Computed values

1. Ba$_{24}$Ge$_{7}$O$_{36}$(CO$_{4}$) [I$\bar{4}$m2, #119]: DFT (r2SCAN) bulk modulus B$_{0}$ 79 GPa
2. Mn$_{2}$FeB$_{2}$ [Cmmm, #65]: DFT (r2SCAN) bulk modulus B$_{0}$ 212 GPa
3. TaS [P-6m2]: r²SCAN+rVV10 bulk modulus B$_{0}$ 215 GPa
4. La$_{3}$Mo$_{14}$O$_{30}$ [P$\bar{1}$, #2]: DFT (r2SCAN) bulk modulus B$_{0}$ 212 GPa
5. ordered Mg$_{0.5}$Cd$_{0.5}$SiP$_{2}$ [I$\bar{4}$, #82]: DFT (r2SCAN) bulk modulus B$_{0}$ 81 GPa
6. Li$_{2}$SrMg$_{10}$ [Fmmm, #69]: DFT (r2SCAN) bulk modulus B$_{0}$ 31 GPa
7. Cs$_{3}$Mo$_{2}$Cl$_{9}$ [P6$_{3}$/mmc, #194]: r²SCAN+U+rVV10 bulk modulus B$_{0}$ 16 GPa
8. Rh2O3 [R-3c], no spin: DFT (r2SCAN) bulk modulus B$_{0}$ 251 GPa
9. Eu2CdTl [Fm-3m]: r²SCAN+rVV10 bulk modulus B$_{0}$ 39 GPa
10. Sc4AlN3 [P63/mmc]: r²SCAN+rVV10 bulk modulus B$_{0}$ 149 GPa
11. Hf3Zr6N [Cmc21]: DFT (r2SCAN) bulk modulus B$_{0}$ 111 GPa
12. Y$_{5}$CuPb$_{3}$ [P6$_{3}$/mcm, #193]: r²SCAN+rVV10 bulk modulus B$_{0}$ 67 GPa
13. KCu$_{2}$NbSe$_{4}$ [Ama2, #40]: DFT (r2SCAN) bulk modulus B$_{0}$ 23 GPa
14. K$_{2}$AuP [Cmcm, #63]: DFT (r2SCAN) bulk modulus B$_{0}$ 25 GPa
15. Hg24Zn7ReSe32 [I-42m]: r²SCAN+rVV10 bulk modulus B$_{0}$ 56 GPa
16. RbCO2N6 [P-1]: DFT (r2SCAN) bulk modulus B$_{0}$ 17 GPa
17. Lu$_{7}$FeW$_{8}$O$_{32}$ [P1, #1]: r²SCAN+U bulk modulus B$_{0}$ 154 GPa
18. ZrSiTe [P4/nmm, #129]: r²SCAN+rVV10 bulk modulus B$_{0}$ 53 GPa [measured: bulk modulus = 40.9 GPa (single crystal, high-pressure single-crystal X-ray diffraction)]
19. geversite (PtSb$_{2}$): DFT (r2SCAN) bulk modulus B$_{0}$ 117 GPa
20. PbAs$_{2}$O$_{4}$ [P2$_{1}$/c, #14]: DFT (r2SCAN) bulk modulus B$_{0}$ 16 GPa
21. CaNi$_{9}$Si$_{2}$ [I4$_{1}$/amd, #141]: DFT (r2SCAN) bulk modulus B$_{0}$ 176 GPa
22. LaYCu$_{3}$ [Cmcm, #63]: DFT (r2SCAN) bulk modulus B$_{0}$ 54 GPa
23. PmTiSbO6 [P312]: DFT (r2SCAN) bulk modulus B$_{0}$ 155 GPa
24. Ag$_{8}$Zn$_{4}$In [P$\bar{4}$3m, #215]: DFT (r2SCAN) bulk modulus B$_{0}$ 98 GPa